Calculated properties

compound, symmetry, system, functional, remark, result, experiment
ordered In0.5Ga0.5N, P-4m2, -, GGA-PBE, -, cell volume per atom 13.8 A^3/atom, -
cubic perovskite SrNbO3, Pm-3m, -, SCAN, -, density of electronic states g(E) within roughly 0.2 eV on either side of the Fermi level 0.233 states/eV per atom, -
Ti4Si3Ge, P2/m, -0.8% uniaxial strain along [001], GGA-PBE, -, density of electronic states g(E) within roughly 0.2 eV on either side of the Fermi level 0.505 states/eV per atom, -
hcp Pd, -, -, MEAM (force field), -, C44 40.24 GPa; Voigt-Reuss-Hill Poisson ratio ν_VRH 0.376; polycrystalline longitudinal sound velocity 4.700 km/s; polycrystalline transverse sound velocity 2.098 km/s; Debye temperature from elastic constants 287.5 K, "Pd (Fm-3m): Poisson's ratio 0.39 (polycrystal, 295 K), longitudinal speed of sound 4372 m/s (polycrystal, 293 K), transverse speed of sound 1932 m/s (polycrystal, 293 K); Pd (phase not stated): Debye temperature 274 K (mostly from low-temperature calorimetry)"
AgLiO, P4/mmm, -, SevenNet-0 (machine-learned potential), -, B_0 76 GPa, -
FeNi2TeO6, R3, +1% biaxial strain in the (0001) plane, GGA-PBE, not the ground state; doubtful, total magnetic moment per atom 0.81 Bohr magnetons per atom, -
TiW, Cmmm, +3% biaxial strain in the (010) plane, EAM (force field), -, lowest zone-centre optic mode frequency (negative when imaginary) 102.9 1/cm, -
Ti3MoSi3Ge, Pm, -2% biaxial strain in the (001) plane, GGA-PBE, -, density of electronic states g(E) within roughly 0.2 eV on either side of the Fermi level 0.572 states/eV per atom, -
Pt3NiGe2Si2, Pm, "+1.6% biaxial strain in the (010) plane, other dimensions held", GGA-PBE, -, density of electronic states g(E) within roughly 0.2 eV on either side of the Fermi level 0.316 states/eV per atom; E(ε) − E(0) 7.520 meV/atom; mean biaxial stress (tension positive) 4.825 GPa, -
ordered Mg0.625Cd0.375S, P222, +0.5% uniaxial strain along [100], GGA-PBEsol, -, cell volume per atom 23.3 A^3/atom, -
Li2NbSbO6, R3, R3 order with 77% unlike pairs, r²SCAN, doubtful: it includes the strain energy of another functional's geometry, "E_rel (reference: R3 ordering, 46% unlike pairs) -25.30 meV/atom", -
Na2TaNbO6, R3, "+2% biaxial strain in the (0001) plane, other dimensions held", r²SCAN, -, E(ε) − E(0) 8.456 meV/atom; mean biaxial stress (tension positive) 5.627 GPa, -